Crystal, Space group, System, Theory, Remark, Result, observed
PtNiGe2 (010) surface, P2_1/c, film thickness 11.9 Å, DFT (r2SCAN), -, work function 4.8 eV, -
Ta3AlC2 MAX phase, -, "Cd_Al, Cd doping level: 25%", DFT (r2SCAN), -, density of states within about 0.4 eV of the Fermi level 0.262 states/eV per atom, -
ferroelectric LiTaO3, R3c, "(11-20) surface, 7.7 Å film", DFT (PBE), doubtful: it includes the strain energy of another functional's geometry, surface energy 1.3 J/m², -
Y3Ru (010) surface, Pnma, film thickness 13.6 Å, hybrid DFT (HSE06), -, calculated band gap 0.0 eV, -
RuBr3, P6_3/mcm, "I_Br, 1 in every 18 substituted", PBE+D3(BJ), -, density of states within about 0.4 eV of the Fermi level 0.604 states/eV per atom, -
C15 CaRh2, -, "Rh_Ca^0, Ca-rich environment, 24 atoms per supercell", WC, doubtful: it includes the strain energy of another functional's geometry, formation energy 3.6 eV, -
ordered PbSe0.5Te0.5 (001) surface, P-1, film thickness 14.5 Å, HSE06@PBE, -, electron affinity 3.4 eV, -
In2GaAsSb2 (010) surface, Imm2, film thickness 13.3 Å, MACE-MPA-0 (machine-learned potential), -, surface energy 0.4 J/m², -
Li2PNO6, R32, -, MACE-MPA-0 (machine-learned potential), -, formation energy -1.6 eV per atom, -
fcc Cd, -, -, SCAN, doubtful, density of states within about 0.4 eV of the Fermi level 0.364 states/eV per atom, -
LaYC2I2, Cm, -, PBE+D3(BJ), -, density of states within about 0.2 eV of the Fermi level 0.298 states/eV per atom, -
TiSiO4, C2, "Ga_Si, 1 in every 6 substituted", SevenNet-l3i5 (machine-learned potential), -, substitution energy 4.5 eV, -
FeCo2, -, "(0001) slab, roughly 12 Å in thickness, a {111} face of the cubic parent, outermost cobalt substituted with palladium", PW91, -, density of states within about 0.2 eV of the Fermi level 0.798 states/eV per atom; spin polarisation near the Fermi level -55.01 %; largest spin moment on one atom 2.693 μB, -
CsSbP2O8, P-3, -, PBE0, -, calculated widest gap near the Fermi level 5.937 eV; calculated gap between filled and empty levels 5.937 eV, -
galena (PbS), -, "(001) slab, film thickness 6.0 Å", PBE0@PBE, -, ionization energy 5.3 eV, PbS (Fm-3m): ionisation energy = 5 eV (photoemission threshold)
Hf2ZrCN2 (001) surface, I4/mmm, film thickness 13.9 Å, DFT (PBE), -, work function 2.5 eV, -
defect chalcopyrite ZnIn2Se4, -, "v_In^0 (site 2 of 2), 35-atom simulation cell, -1% equibiaxial strain parallel to (001)", DFT (r2SCAN), -, net spin moment of the cell 1 μB; largest spin moment on one atom 0.131 μB, -
Hf4ZrS10, C2/m, "sheet, 2 layers", DFT (LDA), -, ionization energy 6.4 eV, -
Y2AlSi2, Immm, -, DFT (PBE), -, calculated band gap 0.0 eV, -
Au, -, "(111) slab, thickness t ≈ 12 Å", DFT (PBEsol), -, work function 5.3 eV, -
L21 Co2MnGa, -, "Cd_Ga, 1 in every 8 substituted", DFT (PBE), -, net spin moment of the cell 32.48 μB; largest spin moment on one atom 2.846 μB, -
ZnSnN2 (11-20) surface, P3m1, film thickness 6.8 Å, hybrid DFT (HSE06), -, calculated band gap 0.8 eV, -
zinc-blende GaP, -, -, DFT (r2SCAN), -, volume 20 Å³ per atom, volume = 20.24 Å³/atom (diffraction)
2H-SiC (10-10) surface, P6_3mc, 8.0 Å film with H-terminated surfaces, DFT (r2SCAN), -, electron affinity 1.8 eV, -